Formula	Space group	Case	Functional	Remark	Computed min. direct gap [eV]	measured
AlB3N2As2	Pmm2	-	HSEsol	-	1.621	-
CdZnS2	R3m	-	PBE0@PBE	-	3.092	-
Cs2 S3	Cmc2$_{1}$, no. 36	-	DFT-LDA	-	1.265	-
As1 Bi1 K2 S6 Sn1	P3, no. 143	ε$_{biax}$ = +2% in the (0001) plane	HSE06@PBE	-	2.076	-
Li2TaNbO6	Pmm2	-	HSE06@PBE	-	4.467	-
AlB5As6	Pm	+3% biaxial strain in the (100) plane	HSE06@PBE	-	1.416	-
Cd4 Hg2 S1 Te5	P3m1, no. 156	-1% uniaxial deformation along [0001]	LAK	doubtful: the gap is so narrow that the bands may be crossed or inverted	0.069	-
SbSI	Pnma	+2.25% uniaxial strain along [001]	HSE06 hybrid DFT	doubtful: the step to a band edge, which was taken from another method's bands, may not hold here	2.307	unstrained SbSI (paraelectric, Pnma): smallest direct gap = 1.88 eV (along c, 298 K, E parallel to c, absorption edge)
Be1 La3 P1 S4	P$\bar{4}$3m, no. 215	-	AM05	-	1.563	-
Ba1 O6 Sr1 Ti1 Zr1	Pmmm, no. 47	-	PBE0	-	4.604	-
cubic BaZrO$_{3}$	-	+1.6% uniaxial deformation along [111]	HSEsol	-	4.830	unstrained BaZrO3 (cubic perovskite, Pm-3m): smallest direct gap = 4.89 eV (UV-visible transmittance)
YInGa4N6	Cm	-	GW (G₀W₀@PBEsol)	-	2.179	-